{"compound": "Ni2MnIn", "space_group": "Fm-3m", "system": "-2.4% biaxial strain in the (001) plane", "method": "PBE", "atomic volume [Å3/atom]": 13.8, "lab value": "unstrained Ni2MnIn (Fm-3m): volume 14.01 Å³/atom (diffraction)"}
{"compound": "Cd2Se3Zn", "space_group": "I-4m2", "method": "MS2", "atomic volume [Å3/atom]": 26.4}
{"compound": "TaNb2P3", "space_group": "Cm", "system": "Cm order with 42% unlike pairs", "method": "PET-OMat-S (machine-learned potential)", "atomic volume [Å3/atom]": 16.1}
{"compound": "MoO5W", "space_group": "Amm2", "method": "PBEsol", "atomic volume [Å3/atom]": 13.0}
{"compound": "ordered W0.5Mo0.5N", "space_group": "Cc", "system": "-1% biaxial strain in the (001) plane", "method": "r²SCAN", "atomic volume [Å3/atom]": 10.1}
{"compound": "AlB3P4", "space_group": "P-6m2", "method": "r2SCAN+rVV10", "atomic volume [Å3/atom]": 18.7}
{"compound": "NiAs-type PtSb", "space_group": "P63/mmc", "method": "RPBE", "atomic volume [Å3/atom]": 21.8, "lab value": "volume 20.10 Å³/atom (diffraction)"}
{"compound": "PdSi2Ti", "space_group": "Pmc2_1", "system": "+3% biaxial strain in the (001) plane", "method": "PET-OMat-S (machine-learned potential)", "atomic volume [Å3/atom]": 15.2}
{"compound": "AlInN6Sc2Y2", "space_group": "P2/m", "system": "-1.5% biaxial strain in the (001) plane", "method": "PET-OMAD-S+D3(BJ) (machine-learned potential)", "atomic volume [Å3/atom]": 11.5}
{"compound": "Ti2HgC2", "space_group": "P4mm", "method": "r²SCAN", "atomic volume [Å3/atom]": 16.9}
{"compound": "wurtzite ZnO", "space_group": "P63mc", "method": "CHGNet 0.3.0 (machine-learned potential)", "atomic volume [Å3/atom]": 12.4, "lab value": "volume 11.90 Å³/atom (293 K, diffraction)"}
{"compound": "O4VW", "space_group": "P-42_1m", "method": "MACE-MPA-0 (machine-learned potential)", "remark": "doubtful: it relaxed to a cell whose proportions differ from the given one's by over 8%", "atomic volume [Å3/atom]": 11.5}